Calculated properties

## sulvanite-type copper vanadium selenide
PBEsol results
volume: 21 Å³/atom

## lead iron tantalate (space group P4/mmm)
LDA results
remark: not the ground state
density of states within about 0.2 eV of the Fermi level: 0.308 states/eV per atom
spin polarisation near the Fermi level: -50.63 %
largest spin moment on one atom: 2.847 μB
expt.: Pb2FeTaO6 (alloy, R3m): ordered moment 3.08 μB (for Fe, 10 K, neutron powder diffraction)

## Rb$_2$TeCl$_3$Br$_3$ (space group R3m)
HSE06@PBE results
computed smallest direct gap: 3.185 eV

## Ti2VPt (space group Fm-3m)
PBEsol results
lowest optical phonon at the zone centre (negative if imaginary): 194.5 cm⁻¹